Computed values

According to MACE-MPA-0 (machine-learned potential), rhombohedral BiAlCa<sub>2</sub>O<sub>6</sub> (space group R3) (remark: without LO-TO splitting) has a highest Γ-point phonon frequency of 580 1/cm.

According to PBEsol, eta-Sn<sub>4</sub>Au (space group Ccce) ((010) biaxial strain, ε = +0.8%) (remark: without LO-TO splitting) has a highest Γ-point phonon frequency of 139 1/cm.

According to HISS+SOC, tetragonal In<sub>2</sub>VTi<sub>3</sub> (space group P4/mmm) (at a pressure of 10 GPa) (remark: without LO-TO splitting) has a highest Γ-point phonon frequency of 323 1/cm.

According to r2SCAN, orthorhombic ordered Ge<sub>0.25</sub>Sn<sub>0.625</sub>Si<sub>0.125</sub> (space group Cmm2) (remark: without LO-TO splitting) has a highest Γ-point phonon frequency of 343 1/cm.

According to PET-MAD-S 1.6 (machine-learned potential), half-Heusler SnPdZr (ε<sub>biax</sub> = +2% in the (111) plane, all other strains zero) (remark: without LO-TO splitting) has a highest Γ-point phonon frequency of 190 1/cm.

According to PBEsol, rhombohedral ordered Zn<sub>0.5</sub>Cd<sub>0.5</sub>SnO<sub>3</sub> (space group R3) (remark: without LO-TO splitting) has a highest Γ-point phonon frequency of 673 1/cm.

At the PBEsol level, Pt5Al3 (space group Cmmm) (remark: without LO-TO splitting) shows a highest Γ-point phonon frequency of 372 1/cm.

At the PBEsol level, trigonal IrLiS<sub>2</sub> (space group P-3m1) (remark: without LO-TO splitting) shows a highest Γ-point phonon frequency of 352 1/cm.

In the lab, ZnS (F-43m) shows a highest zone-centre phonon of 276.9 cm⁻¹ (inelastic neutron scattering at room temperature). According to PBEsol, 2H-ZnS (remark: without LO-TO splitting) has a highest Γ-point phonon frequency of 337 1/cm.

According to PET-MAD-S 1.6 (machine-learned potential), monoclinic ordered Cd<sub>0.5</sub>Hg<sub>0.5</sub>Te<sub>0.5</sub>Se<sub>0.5</sub> (space group Cm) (cell parameters taken from MgHgTeSe) (remark: without LO-TO splitting) has a highest Γ-point phonon frequency of 184 1/cm.

According to PBEsol+D3(BJ), cubic SnF<sub>4</sub> (space group I-43m) (at a pressure of 6 GPa) (remark: without LO-TO splitting) has a highest Γ-point phonon frequency of 598 1/cm.

According to PBEsol, tetragonal Al<sub>3</sub>NiCu<sub>2</sub> (space group P4/mmm) (remark: without LO-TO splitting) has a highest Γ-point phonon frequency of 351 1/cm.

According to WC, rhombohedral SbScF<sub>6</sub> (space group R-3) (remark: without LO-TO splitting) has a highest Γ-point phonon frequency of 549 1/cm.

According to HSE06, orthorhombic SnIn<sub>2</sub>TeO<sub>8</sub> (space group Cmmm) (at a pressure of 6 GPa) (remark: without LO-TO splitting) has a highest Γ-point phonon frequency of 812 1/cm.

According to PET-MAD-S 1.6 (machine-learned potential), MgCdTeS (space group Pm) (remark: without LO-TO splitting) has a highest Γ-point phonon frequency of 334 1/cm.

According to PBEsol, ZnScZr2 (space group P4mm) (remark: without LO-TO splitting) has a highest Γ-point phonon frequency of 196 1/cm.

At the PET-OMat-S (machine-learned potential) level, rhombohedral ordered AlP<sub>0.6</sub>Sb<sub>0.4</sub> (space group R3m) ((10-10) biaxial strain, ε = -4.5%) (remark: without LO-TO splitting) shows a highest Γ-point phonon frequency of 457 1/cm.

According to PET-OMat-S (machine-learned potential), tetragonal Al<sub>2</sub>CO (space group I-42d) (remark: without LO-TO splitting) has a highest Γ-point phonon frequency of 786 1/cm.

At the PBEsol level, rhombohedral SbGaF<sub>6</sub> (space group R-3) (remark: without LO-TO splitting) shows a highest Γ-point phonon frequency of 564 1/cm.

According to PBEsol, cubic InTlFr<sub>2</sub>Cl<sub>6</sub> (space group Fm-3m) (remark: without LO-TO splitting) has a highest Γ-point phonon frequency of 273 1/cm.

According to r2SCAN, hexagonal InLaO<sub>3</sub> (space group P6<sub>3</sub>/mmc) (-1% [11-20] uniaxial strain) (remark: without LO-TO splitting) has a highest Γ-point phonon frequency of 634 1/cm.

According to r2SCAN, tetragonal ordered Mg<sub>0.5</sub>Zn<sub>0.5</sub>Y (space group P4/mmm) (remark: without LO-TO splitting) has a highest Γ-point phonon frequency of 223 1/cm.

According to HISS, hexagonal NbYN<sub>2</sub> (space group P6<sub>3</sub>/mmc) (ε<sub>biax</sub> = +4.5% in the (0001) plane, all other strains zero) (remark: without LO-TO splitting) has a highest Γ-point phonon frequency of 663 1/cm.

At the PET-OMat-S+D3(BJ) (machine-learned potential) level, tetragonal ordered Sc<sub>0.2</sub>Ga<sub>0.8</sub>N (space group I-4m2) (remark: without LO-TO splitting) shows a highest Γ-point phonon frequency of 714 1/cm.